Computed values

crystal	symmetry	system	method	result	expt.
MgY	Pm-3m	on the lattice of MgLa	TPSS	density of states within about 0.2 eV of the Fermi energy 1.309 states/eV per atom; mean Fermi speed 3.087 10⁵ m/s	-
TiPt2Al4	R-3m	-	TM	density of states within about 0.2 eV of the Fermi energy 0.532 states/eV per atom; spin polarization P close to the Fermi level 60.85 %; maximum local spin moment 0.545 μB	-
Ti3Cu4	I4/mmm	-1.2% biaxial strain in the (001) plane	r2SCAN	density of states within about 0.2 eV of the Fermi energy 0.390 states/eV per atom; spin polarization P close to the Fermi level -6.17 %; maximum local spin moment 0.410 μB; energy difference ΔE with respect to the unstrained lattice 3.032 meV/atom; mean biaxial stress (tension positive) -2.646 GPa	unstrained Ti3Cu4 (I4/mmm): ordered moment = 0.17 μB (single crystal, for Ti, 5 K, single-crystal neutron diffraction)
CoNi2Zn	P4/mmm	-	LDA	density of states within about 0.2 eV of the Fermi energy 1.379 states/eV per atom; mean Fermi speed 2.001 10⁵ m/s; spin polarization P close to the Fermi level -64.72 %; shear modulus (VRH average) 72.72 GPa; polycrystalline Young's modulus (Hill) 196.3 GPa; C11 254.1 GPa	-